DFT results

[evGW@r2SCAN] C₁₁H₁₇NSe₃ [P1, triclinic]: calculated band gap = 5.80 eV
[evGW@r2SCAN] Ca₃V₂O₈ (tricalcium divanadate) [C2/m, monoclinic], -2.25% uniaxial strain along [010]: calculated band gap = 6.94 eV [lab value: unstrained Ca3V2O8 (R3c): optical gap 3.55 eV (powder, UV-vis diffuse reflectance onset)]
[HSE] LaPd₆Bi [P4/mmm, tetragonal]: calculated band gap = 0.00 eV
[MS-PBEl] K₂TiN₂ [P3̄m1, trigonal], +1.2% biaxial strain in the (0001) plane: calculated band gap = 0.00 eV
[PBEsol+D3(BJ)] GaSe (gallium monoselenide) [I4/mmm, tetragonal]: calculated band gap = 0.00 eV [lab value: GaSe (phase not stated): band gap 2.05 eV (298 K)]
[HSE] Sn₃O₄ (tritin tetraoxide) [P2₁/c, monoclinic], +3% biaxial strain in the (100) plane, other dimensions held: calculated band gap = 2.80 eV [lab value: Sn3O4 (P21/c): band gap 2.46 eV (powder, nanostructure, UV-vis diffuse reflectance)]
[HSE06+D3(BJ)] C₈H₂₂N₂O₂₀ [P1̄, triclinic], at 3 GPa: calculated band gap = 4.76 eV [lab value: C8H22N2O20 (P-1) at ambient pressure: optical gap 4.01 eV]
[r²SCAN] La₃O₄At [P4/mmm, tetragonal]: calculated band gap = 3.33 eV